Simulation summary

When an atomically thin sheet of GeSe (isotropic in-plane strain of +1.5%) is calculated with PBEsol+SOC, the calculated E_g is 1.0 eV.
We ran MACE-MPA-0 (machine-learned potential) on K2PbF4 in I4/mmm and found that its volume per atom is 23 Å^3/atom.
We ran PBE+D3(BJ) on WMo2VS8 in P3m1 (+1% uniaxial strain along [11-20]) and found that its unit-cell edge length a is 3.151 angstrom, its lattice parameter c is 23.86 angstrom, its density ρ is 5.495 g/cm³, its average distance from each atom to its closest neighbor is 2.385 angstrom, its shortest bond length from V to its first coordination sphere is 2.346 angstrom and its maximum distance from V to its first-shell neighbors is 2.354 angstrom.
When GaInSc2O6 in R3 is calculated with LDA, the calculated lowest direct bandgap is 2.936 eV.
We ran PBEsol on CrN in I4/mmm (+2.25% shear strain between [110] and [001]) and found that its magnetic moment is 0.0 μ_B/atom.
When TiSiC2 in R3m is calculated with AM05, the volume per atom is 12 Å^3/atom.
When Y2CoSn8 in P4/mmm is calculated with SevenNet-0 (machine-learned potential), the K_0 is 63 GPa.
We ran WC on NiCdSi2O6 in C2/c and found that its magnetic moment is 0.2 μ_B/atom.
We ran PBE on zinc-blende AlAs in F-43m and found that its unit-cell edge length a is 5.734 angstrom, its density ρ is 3.591 g/cm³, its average distance from each atom to its closest neighbor is 2.483 angstrom, its shortest bond length from Al to its first coordination sphere is 2.483 angstrom and its maximum distance from Al to its first-shell neighbors is 2.483 angstrom. In the lab, AlAs (F-43m) shows a = 5.661 Å (zincblende, 298 K) and a density of 3.73 g/cm³ (300 K).
When InMo2Zr2Te8 in Imm2 is calculated with LAK, the magnetic moment is 0.1 μ_B/atom.
When YAgO2 in P63/mmc (+3.6% biaxial strain in the (0001) plane, other dimensions held) is calculated with PBE, the average distance from each atom to its closest neighbor is 2.159 angstrom, the shortest bond length from Y to its first coordination sphere is 2.344 angstrom and the maximum distance from Y to its first-shell neighbors is 2.344 angstrom.
We ran PBE on TaNb2TiSi4 in Pmm2 and found that its unit-cell edge length a is 3.504 angstrom, its unit-cell parameter b is 7.636 angstrom, its lattice parameter c is 4.689 angstrom, its density ρ is 6.974 g/cm³ and its average distance from each atom to its closest neighbor is 2.602 angstrom.
When an atomically thin sheet of Bi2S3 (in the Bi2Se3 lattice) is calculated with HSE06@PBE, the E_vac − E_CBM is 5.5 eV.
We ran PBE on Ga4CaO7 in C2/c and found that its shortest bond length from Ga to its first coordination sphere is 1.827 angstrom and its maximum distance from Ga to its first-shell neighbors is 1.911 angstrom.
We ran PBEsol on AgW in Cmmm and found that its volume per atom is 16 Å^3/atom.
When In2AlBN4 in Cm is calculated with PBEsol, the average In-site bond length (4 nearest neighbors) is 2.124 angstrom.
When Hf2PbSrS6 in Amm2 is calculated with MACE-MPA-0 (machine-learned potential), the formation energy from the elements is -1.4 eV atom⁻¹.
We ran PBEsol on Mo2Ti5C3N4 in Cm (+1.5% isotropic strain within the (001) plane) and found that its unit-cell edge length a is 13.30 angstrom, its unit-cell parameter b is 3.048 angstrom, its lattice parameter c is 7.340 angstrom, its density ρ is 6.308 g/cm³, its average distance from each atom to its closest neighbor is 2.101 angstrom and its shortest bond length from Ti to its first coordination sphere is 2.081 angstrom.
We ran PBEsol on C15 Pt2Sr and found that its average DOS within approximately ±0.2 eV of the Fermi level is 0.694 states/eV per atom.
We ran revPBE on MoSiC2 in P3m1 (P3m1-ordered, unlike-pair fraction 38%) (remark: doubtful: it includes the strain energy of another functional's geometry) and found that its energy relative to the P3m1 ordering with 25% unlike pairs is 62.39 meV/atom.
When K2SeBr6 in Fm-3m (uniaxial strain ε = -1% along [111]) is calculated with GLLB-SC, the calculated E_g is 2.9 eV.
When tetragonal MgF2 is calculated with PBEsol (remark: without LO-TO splitting), the highest optical phonon frequency at Γ is 500 1/cm. In the lab, it shows a highest zone-centre phonon of 511.2 cm⁻¹ (rutile, single crystal, 300 K, Raman spectroscopy).
We ran LDA on Ag2ClI in Amm2 and found that its formation energy from the elements is -0.4 eV atom⁻¹.
When Hg3S2Te in P3m1 is calculated with PET-OMAD-S (machine-learned potential), the polycrystalline shear modulus in the Voigt-Reuss-Hill approximation is 11.97 GPa, the Young's modulus (Voigt–Reuss–Hill average) is 33.22 GPa, the c11 is 69.50 GPa, the c12 is 39.76 GPa, the c13 is 35.48 GPa and the c33 is 85.31 GPa.
We ran PBE on Al3Ga2P3As2 in R3m (uniaxial [0001] strain of +2.25%, laterally clamped) and found that its calculated lowest direct bandgap is 1.060 eV.
We ran PBEsol on CrWTaC in P-3m1 (uniaxial strain ε = -1.2% along [0001]) and found that its average DOS within approximately ±0.2 eV of the Fermi level is 0.774 states/eV per atom.
When CuInCo2 in Cm is calculated with PBEsol, the average In-site bond length (12 nearest neighbors) is 2.677 angstrom.
We ran PBE on HgCd4Te5 in P3m1 and found that its hole effective mass m_h* harmonically averaged over directions is 0.160 mₑ.
When Ta2Zr in I4/mmm is calculated with LDA, the volume per atom is 19 Å^3/atom.
We ran PW91 on vacancy-ordered double perovskite PbCs2Cl6 and found that its volume per atom is 35 Å^3/atom. When it is measured, the volume is 31.57 Å³/atom (diffraction).
We ran GFN1-xTB (tight binding) on HfTi3CN3 in Amm2 and found that its K_0 is 218 GPa.
When Y2CoGa8 in P4/mmm (+2% uniaxial strain along [001]) is calculated with MACE-MPA-0 (machine-learned potential), the volume per atom is 18 Å^3/atom.